formula; space group; theory; V/N [Å^3/atom]; measured
Pd4InGe; Pmc21, no. 26; r2SCAN; 15.8; -
C40 TaSi2; -; r2SCAN; 14.4; volume = 14.47 Å³/atom (diffraction)
kesterite Cu2ZnSiS4; I-4; r²SCANh; 17.9; Cu2ZnSiS4 (Pmn21): volume = 18.26 Å³/atom (296 K, diffraction)
RbV4O10; C2/m; r2SCAN; 13.7; -
Mg3In2S6; R3, no. 146; r²SCAN+rVV10; 24.4; -
Sr3Al2O6; C2/c; HSE06; 14.6; -
Sb2TeSe2; R-3m, no. 166; HSE06+D3; 26.9; Sb2TeSe2 (R3m): volume = 28.79 Å³/atom (diffraction)
MgCrB4; Pbam, no. 55; PBEsol; 8.7; -